Simulation summary

## Zr2PdSb3 in P-4m2, no. 115
PET-OMAD-S (machine-learned potential) results
volume per atom: 21.8 A^3/atom

## Sn2GeSi in Pmm2, +0.75% biaxial strain in the (001) plane
r2SCAN results
volume per atom: 28.1 A^3/atom

## Ge2F2IBr in Cc, no. 9
rVV10 results
volume per atom: 24.1 A^3/atom

## Au2Ag8InSb in C2/m, no. 12
r2SCAN results
volume per atom: 18.3 A^3/atom

## Zn5Cu4 in I4/mmm, no. 139
r2SCAN results
volume per atom: 12.6 A^3/atom

## Zr2V2CN3 in Cmmm, no. 65
optPBE-vdW results
volume per atom: 11.0 A^3/atom

## Zn3Al in Pm-3m, no. 221
PET-OMat-S (machine-learned potential) results
volume per atom: 15.4 A^3/atom

## TiMo2Zr6N3 in C2/m
N12 results
volume per atom: 16.3 A^3/atom

## Ti2MoAl in P4/mmm
WC results
volume per atom: 15.9 A^3/atom

## K2CaH3F in Immm, no. 71, (001) in-plane biaxial strain of +1%
r2SCAN results
volume per atom: 19.6 A^3/atom

## Sc4In3N7 in R3m, no. 160
r2SCAN+rVV10 results
volume per atom: 11.8 A^3/atom

## InBPAs in Pmm2, no. 25
r2SCAN results
volume per atom: 19.7 A^3/atom

## hexagonal close-packed Ti
HSE06 results
volume per atom: 17.2 A^3/atom
experiment: volume = 17.66 Å³/atom (diffraction)

## Y2TeSeF2 in C2/m
r2SCAN+D3(BJ)-ATM results
volume per atom: 22.6 A^3/atom

## Cs2Ge2O3 in R-3m
MACE-MPA-0 (machine-learned potential) results
volume per atom: 26.2 A^3/atom

## Li3RhO4 in Cmmm, no. 65, (010) in-plane biaxial strain of -2%
PET-OMat-S (machine-learned potential) results
volume per atom: 8.8 A^3/atom

## BeCd3S4 in P-43m, no. 215, (001) in-plane biaxial strain of +0.5%
r2SCAN results
volume per atom: 22.2 A^3/atom

## InGaPAs in Pmm2, no. 25, -1.2% axial strain in the [001] direction
r2SCAN results
volume per atom: 24.1 A^3/atom

## PtPd2Cd in P4/mmm, no. 123
PET-MAD-S 1.6 (machine-learned potential) results
volume per atom: 15.9 A^3/atom

## MgZrIrAl in F-43m, no. 216
PET-OMat-S (machine-learned potential) results
volume per atom: 16.8 A^3/atom

## B2 RhAl in Pm-3m, no. 221
SCAN results
volume per atom: 13.1 A^3/atom

## RuAl2 in I4/mmm, no. 139
r2SCAN results
volume per atom: 13.7 A^3/atom

## Hf2V2CN3 in Cmmm, no. 65
r2SCAN+rVV10 results
volume per atom: 10.5 A^3/atom

## Ti5Al in Cmmm, no. 65
PBEsol results
volume per atom: 16.3 A^3/atom